GaAlO3 in R3c, no. 161 (ε_biax = -1% in the (0001) plane) was studied in HSE06@PBE, where its calculated smallest valence-to-conduction band gap at the same k-point equals 5.524 eV. Measurements on GaAlO3 (alloy, R-3c) find a band gap of 6.45 eV (film, XPS energy-loss onset).
Within GW (G₀W₀@PBEsol), Bi2Te3 in R-3m is found to have a calculated smallest valence-to-conduction band gap at the same k-point of 0.470 eV. In the lab, Bi2Te3 (R-3m) shows a smallest direct gap of 0.18 eV.
Within HSE06@PBE, hexagonal lanthanum oxysulphide in P-3m1, no. 164 (ε_biax = +1.2% in the (10-10) plane) is found to have a calculated smallest valence-to-conduction band gap at the same k-point of 4.721 eV.
ScGe2SbTe5 in P3m1 (-0.5% biaxial strain in the (0001) plane) was studied in PBEsol0, where its calculated smallest valence-to-conduction band gap at the same k-point equals 1.278 eV.
CdGeO3 (cadmium metagermanate) in R-3c, no. 167 (ε_biax = +1% in the (0001) plane) was studied in HSE06@PBE, where its calculated smallest valence-to-conduction band gap at the same k-point equals 2.526 eV.
ilmenite CdTiO3 in R-3 (-1% biaxial strain in the (0001) plane) was studied in DFT (LDA), where its calculated smallest valence-to-conduction band gap at the same k-point equals 3.089 eV. Measurements on CdTiO3 (R-3) find a band gap of 4.03 eV (film, 174.85 nm, UV-Vis transmission).
Within vdW-DF-C09, TaNbSb2O10 in Pm, no. 6 (ε_biax = -1.2% in the (001) plane) is found to have a calculated smallest valence-to-conduction band gap at the same k-point of 1.680 eV.
Ga3Al5As8 in P3m1 (+1.2% biaxial strain in the (11-20) plane) was studied in DFT-r2SCAN, where its calculated smallest valence-to-conduction band gap at the same k-point equals 1.232 eV.
Within GW (G₀W₀@PBE), cubic diamond (carbon) is found to have a calculated smallest valence-to-conduction band gap at the same k-point of 7.437 eV. When it is measured, the smallest direct gap is 7.3 eV (diamond).
Within PBE+D3(BJ), Sn3SiS8 in P-3m1 is found to have a calculated smallest valence-to-conduction band gap at the same k-point of 1.388 eV.
InGaP2 in P3m1 was studied in DFT-HSE06, where its calculated smallest valence-to-conduction band gap at the same k-point equals 1.298 eV. Experiment gives Ga0.5In0.5P (alloy, F-43m) a band gap of 1.98 eV.
Cs2AgLaCl6 in Fm-3m, no. 225 was studied in PBE0@PBE, where its calculated smallest valence-to-conduction band gap at the same k-point equals 6.709 eV.
BN (boron nitride) in F-43m, no. 216 was studied in GW (G₀W₀@LDA), where its calculated smallest valence-to-conduction band gap at the same k-point equals 10.96 eV. When BN (hexagonal (layered), P63/mmc) is measured, the smallest direct gap is 6.42 eV (film, 300 K, photocurrent excitation spectroscopy).
Within DFT-HSE06, Pb2ZrGeO6 in Amm2, no. 38 (ε_biax = -1.2% in the (100) plane) is found to have a calculated smallest valence-to-conduction band gap at the same k-point of 3.585 eV.
Within DFT-PBEsol, B3As2Sb in P3m1 (-1.6% uniaxial strain along [0001]) is found to have a calculated smallest valence-to-conduction band gap at the same k-point of 1.422 eV.
Within DFT-r2SCAN, SiGe5N8 in Pm, no. 6 (+1.5% strain along [001], no Poisson relaxation) is found to have a calculated smallest valence-to-conduction band gap at the same k-point of 2.817 eV.
Within GW (G₀W₀@PBEsol), AlBN2 in P3m1 (-2.4% biaxial strain in the (0001) plane, other dimensions held) is found to have a calculated smallest valence-to-conduction band gap at the same k-point of 6.888 eV.
corundum-type gallia was studied in DFT-PBEsol, where its calculated smallest valence-to-conduction band gap at the same k-point equals 2.965 eV. In experiments on Ga2O3 (R-3c), the smallest direct gap is 5.3 eV (α (corundum)).
ZrSi2N4 in I-42d, no. 122 was studied in DFT (LDA), where its calculated smallest valence-to-conduction band gap at the same k-point equals 3.253 eV.
BaS (barium sulphide) in P6_3/mmc, no. 194 (+0.8% axial strain in the [1-100] direction) was studied in DFT-PBE, where its calculated smallest valence-to-conduction band gap at the same k-point equals 2.330 eV. As measured, unstrained BaS (phase not stated) has a smallest direct gap of 3.94 eV (2 K, at X).
RbLiPb2Cl6 in P4/mmm, no. 123 was studied in LAK, where its calculated smallest valence-to-conduction band gap at the same k-point equals 2.414 eV.
ZrTi3O8 in C222, no. 21 (+1.5% axial strain in the [010] direction) was studied in DFT-PBE, where its calculated smallest valence-to-conduction band gap at the same k-point equals 2.292 eV.
Sr2PtSeO6 in I4/m, no. 87 was studied in HSE06@PBE, where its calculated smallest valence-to-conduction band gap at the same k-point equals 0.886 eV.
Within HSEsol, a 2D sheet of PtSe2 (platinum(IV) selenide) (uniaxial ΔL/L0 = -0.5% along the in-plane direction orthogonal to a shortest lattice vector) is found to have a calculated smallest valence-to-conduction band gap at the same k-point of 2.209 eV.